HfSn2GeO8 (Pmmm) | DFT-PBEsol | incompressibility 203 GPa
Ti₃CuAl₂ (P4/mmm, tetragonal) | MACE-MPA-0 (machine-learned potential) | incompressibility 125 GPa
Ag₂HgSiS₃Te (Cm, monoclinic) | DFT-PBEsol | incompressibility 49 GPa
NiSi (Pmmn, orthorhombic) | PET-OMAD-S (machine-learned potential) | incompressibility 180 GPa; vs experimental value: bulk modulus = 162 GPa (powder, 300 K, diamond anvil cell XRD to 44 GPa)
HgAlSI (P3m1, trigonal) | DFT (LDA) | incompressibility 28 GPa
CaAgPO₄ (I4̄, tetragonal) | MACE-MPA-0 (machine-learned potential) | incompressibility 54 GPa
Al₃BN₂P₂ (P4̄m2, tetragonal) | PET-OMAD-S (machine-learned potential) | incompressibility 146 GPa
CaCu₂Si₂N (I4/mmm, tetragonal) | DFT-HSE06 | incompressibility 105 GPa
MnCuPtAu (Pmmm, orthorhombic) | PET-OMat-S (machine-learned potential) | incompressibility 154 GPa
Ba2LaFeO6 (Fm-3m) | LC-ωPBE (remark: not the ground state) | incompressibility 146 GPa
Sc₄AsSe₃ (Cmmm, orthorhombic) | PET-OMat-S (machine-learned potential) | incompressibility 77 GPa
ZrTi2RuN4 (R3m) | DFT-PBEsol | incompressibility 282 GPa
ordered Ga₀.₄Al₀.₆Bi (I4̄m2, tetragonal) | PET-OMat-S+D3(BJ) (machine-learned potential) | incompressibility 42 GPa
CoPdNi₂ (P4/mmm, tetragonal) | DFT-PBEsol | incompressibility 218 GPa
ordered Zr₀.₇₅Ti₀.₂₅Si (Pm, monoclinic) | MACE-MPA-0 (machine-learned potential) | incompressibility 150 GPa
Na₂In₃Br₂Cl₃ (Cm, monoclinic) | DFT-PBEsol | incompressibility 19 GPa